First-principles data

Crystal	Symmetry	Case	Functional	Remark	Result	expt.
tetragonal YPt2NiB	P4/mmm	-	RPA@r2SCAN	-	formation energy from the elements -0.64 eV atom⁻¹	-
Ba4Hf3PbO12	P4/mmm	-	MACE-MPA-0 (machine-learned potential)	without LO-TO splitting	highest optical phonon frequency at Γ 725 1/cm	-
tetragonal YHfSb	P4/nmm	-	r²SCAN	-	electron-phonon resistivity at 300 K 37.8 μΩ·cm	-
Ca2ScIO6	R3	-	HSE	-	calculated Eg^dir 4.059 eV	-
tetragonal K2NiCl4	P4/mmm	-	r²SCAN	-	mass density 2.331 g/cm^3; ⟨dNN⟩ 2.484 angstrom; length of lattice vector a 6.951 angstrom; c-axis lattice parameter 4.108 angstrom; ⟨dNN⟩ (Ni site, 4-fold coordination) 2.192 angstrom	-
rhombohedral InGa3AlSb5	R3m	-	PET-OMat-S (machine-learned potential)	-	G_Hill 24.88 GPa; VRH-averaged elastic modulus E 62.19 GPa; C11 77.42 GPa; C12 24.86 GPa; C13 20.17 GPa; C33 87.73 GPa	-
Heusler YCu2In	Fm-3m	-	PET-OMAD-S (machine-learned potential)	-	G_Hill 36.75 GPa; VRH-averaged elastic modulus E 97.09 GPa; C11 128.1 GPa; C12 71.52 GPa; C44 43.79 GPa; isotropic Poisson ratio (VRH) 0.321	-
trigonal Ta2Fe	P-3m1	at p = 2.5 GPa	HSE	without LO-TO splitting	highest optical phonon frequency at Γ 253 1/cm	-
Li6Ag2B	Fm-3m	-	PET-MAD-S 1.6 (machine-learned potential)	-	C11 42.25 GPa; C12 17.44 GPa; C44 -6.16 GPa	-
tetragonal MgGa2GeN4	I-42m	[001] axis strained uniaxially by -1%	BEEF-vdW	-	energy relative to the unstrained structure 0.481 meV/atom; uniaxial stress σ (positive in tension) -1.229 GPa	-
cubic Tl3TaS4	I-43m	-	PET-OMat-S (machine-learned potential)	-	formation energy from the elements -0.69 eV atom⁻¹	-
tetragonal silver gallium sulfide	-	-3% isotropic strain within the (001) plane	GGA-PBEsol	-	calculated Eg^dir 0.953 eV	unstrained AgGaS2 (I-42d): band gap = 2.7 eV
InAlSe2	C2/m	-	LDA	-	volume 27.3 Å^3/atom	-
tetragonal Au2In2BiSb	P-4m2	+2% isotropic strain within the (001) plane	SCAN+rVV10	-	N(E) within ~0.2 eV of EF 0.315 states/eV per atom; energy relative to the unstrained structure 6.306 meV/atom; average of the two in-plane principal stresses (tension taken as positive) 1.930 GPa	-
CsCdYF6	P312	-	r²SCAN	-	volume 21.9 Å^3/atom	-
cubic nickel mononitride	F-43m	-	BEEF-vdW	-	N(E) within ~0.2 eV of EF 0.955 states/eV per atom; average band velocity magnitude at EF 4.655 10⁵ m/s	-
tetragonal CsRbH2Br4	I422	lattice fixed to that of CsRbH2Cl4	evGW0@r2SCAN	-	calculated band gap 7.34 eV	-
monoclinic AlGaPBi	Cc	-	GGA-PBEsol	-	conduction-band effective mass 0.04 m_0	-
Zr2IrPtCu2Al2	P-4m2	-	GGA-PBEsol	-	volume 15.5 Å^3/atom	-
triclinic Bi3AsO4F4	P1	-	HSE06+D3(BJ)	-	volume 16.8 Å^3/atom	-
D022 tantalum trialuminide	I4/mmm	-	TM	-	volume 15.5 Å^3/atom	volume = 15.75 Å³/atom (293 K, diffraction)
tetragonal MgZnSe2	P-4m2	+2.25% isotropic strain within the (001) plane	LDA	-	volume 23.9 Å^3/atom	-
Bi3S3O2	I4/mmm	-	HISS	-	calculated Eg^dir 1.028 eV	-
monoclinic Li2AlIrO4	P2/m	+2% isotropic strain within the (100) plane	r²SCAN	-	distance from oxygen to the furthest atom in its first coordination sphere 2.330 angstrom; relative change in the (100) interplanar spacing -1.052 %	-